Computed values

When a sheet of Zr2TiSSe5 (Cm) (2 layers) is calculated with PBE+D3(BJ), the cleavage energy is 0.49 J m-2.
We ran r2SCAN on a zirconium substitutional on lanthanum (ZrLa) in orthorhombic LaBi2 (Cmce) (1 out of 8) (remark: doubtful: it includes the strain energy of another functional's geometry) and found that its ΔE_sub is 1.97 eV.
When rhombohedral InGaS3 (R32) is calculated with GW (G0W0 from PBE), the calculated energy gap is 0.73 eV. In experiments on InGaS3 (P61), the band gap is 2.73 eV (imaging spectroscopic ellipsometry).
When tetragonal Sn2CGe (P-4m2) is calculated with r2SCAN, the average DOS within approximately ±0.4 eV of the Fermi level is 0.123 states/eV per atom.
We ran PBE+D4 on a sheet of Ga2TeSe (P-3m1) (1 layer) and found that its me* is 0.16 m_0.
We ran PET-MAD-S 1.6 (machine-learned potential) on monoclinic Ga5N4As (Cm) and found that its polycrystalline shear modulus in the Voigt-Reuss-Hill approximation is 85.72 GPa, its modulus of elasticity (Hill average) is 215.8 GPa, its max. Γ phonon freq. (computed cell) is 657.9 1/cm, its Poisson's ratio νH in the Hill approximation is 0.259, its empirical Vickers hardness estimate is 12.94 GPa and its isotropic aggregate VP is 6.583 km/s.
When a neutral H interstitial in Ti5Ge3 (P63/mcm) (32-atom cell) is calculated with PBEsol, the average DOS within approximately ±0.4 eV of the Fermi level is 0.766 states/eV per atom.
We ran AM05 on an arsenic substitutional on silicon (AsSi) (next to 3 Ni and 6 Pd) in trigonal Pd3Ni3GeSi2 (P3) (1 out of 6) and found that its average DOS within approximately ±0.4 eV of the Fermi level is 0.264 states/eV per atom.
When a neutral missing oxygen atom (VO) (next to 2 Hf) in tetragonal ordered PbHf0.5Ti0.5O3 (P4mm) (30 atoms per supercell, pure elements as reference) is calculated with LDA (remark: doubtful: it includes the strain energy of another functional's geometry), the defect formation energy is 5.89 eV.
We ran SevenNet-l3i5 (machine-learned potential) on monoclinic Ni3Al4 (C2/m) and found that its mean atomic volume is 14.1 Å³/atom.
When fct CoPt (110) (9.4 Å thick) is calculated with PBEsol, the E_surf is 2.61 J m-2.
When monoclinic Ga2S2Se (Cc) is calculated with HSE06@PBE, the calculated energy gap is 2.05 eV.
When ZrTiN2I2 (Pmm2) is calculated with PBE+D3(BJ), the unit-cell parameter a is 3.625 Å, the b-axis length is 4.009 Å and the c lattice constant is 9.128 Å.
When the (010) surface of Ti2HfCN2 (Immm) (8.8 Å film) is calculated with r2SCAN, the E_surf is 1.53 J m-2.
We ran PBEsol on the (100) surface of MnFeGe2 (P21) (4.6 Å film) and found that its electron work function is 4.65 eV.
When monoclinic ordered Ga0.5Al0.5Sb (Cm) is calculated with r2SCAN, the average DOS within approximately ±0.2 eV of the Fermi level is 0.389 states/eV per atom.
We ran PBE on the (10-10) surface of WN (P63mc) (5.1 Å film) and found that its mean nearest-neighbour (NN) spacing is 1.917 Å, its vertical distance between the film's topmost and bottommost nuclei is 3.492 Å and its minimum nearest-neighbour distance is 1.917 Å.
When tetragonal ordered MgSn0.5Si0.5N2 (100) (I-4) (11.8 Å thick) is calculated with PBEsol, the E_vac − E_CBM is 5.09 eV.
We ran PBEsol on a neutral missing gallium atom (VGa) (site 2 of 2) in rhombohedral LaBiGa2O6 (R3) (30 atoms per supercell, pure elements as reference) (remark: doubtful: it includes the strain energy of another functional's geometry) and found that its defect formation energy is 7.62 eV.
We ran revPBE+U on a boron substitutional on nitrogen (BN) (next to 3 Ti and 3 W) in trigonal Ti2TaWN4 (P3m1) (1 out of 16) and found that its average DOS within approximately ±0.4 eV of the Fermi level is 0.433 states/eV per atom.
We ran r2SCAN+rVV10 on InGaS2 (R3m) and found that its formation enthalpy is -0.74 eV/atom.
We ran rev-vdW-DF2 on a 2D sheet of monoclinic Sn2PtS2Se4 (Cm) (2-layer stack) (remark: doubtful) and found that its valence band maximum below the vacuum level is 5.89 eV.
When rhombohedral ScInAlGaO6 (R3) is calculated with PBEsol, the formation enthalpy is -2.56 eV/atom.
When a neutral H interstitial in Ru11Rh (Amm2) (36-atom cell, Ru-rich) is calculated with r2SCAN, the defect formation energy is 0.31 eV.
We ran PBEsol on orthorhombic ordered Cd0.5Zn0.5O (010) (Pmc2_1) (12.0 Å thick) and found that its E_surf is 0.86 J m-2.
We ran PBEsol on rhombohedral TiRu (R-3m) and found that its average DOS within approximately ±0.4 eV of the Fermi level is 0.283 states/eV per atom, its orientationally averaged unscreened plasma frequency is 4.970 eV, its intraband plasma frequency ωp (E ∥ ab) is 4.971 eV, its Drude ħω_p (c-axis component) is 4.966 eV, its product of resistivity and electron mean free path, averaged over directions is 14.54 10⁻¹⁶ Ω m² and its ρλ perpendicular to the c-axis is 14.53 10⁻¹⁶ Ω m².
When tetragonal ordered In0.75Al0.25P (I-42m) is calculated with r2SCAN+D3(BJ) (remark: doubtful: it includes the strain energy of another functional's geometry), the formation enthalpy is -0.46 eV/atom.
We ran r2SCAN on tetragonal BaCu2As2 (101) (I4/mmm) (7.9 Å thick) and found that its electron work function is 4.39 eV.
We ran revPBE on orthorhombic Ta2O5 (010) (Cmmm) (19.7 Å thick) and found that its E_vac − E_CBM is 4.34 eV. As measured, Ta2O5 (phase not stated) has an electron affinity of 3.3 eV.
We ran MACE-MPA-0 (machine-learned potential) on NbMoN2 (P63/mmc) and found that its mean atomic volume is 10.5 Å³/atom.
We ran MACE-MPA-0 (machine-learned potential) on InCu3O2 (R-3m) and found that its mean atomic volume is 16.0 Å³/atom.
We ran r2SCAN+D3(BJ) on CuAlSnO4 (Imma) and found that its formation enthalpy is -1.84 eV/atom.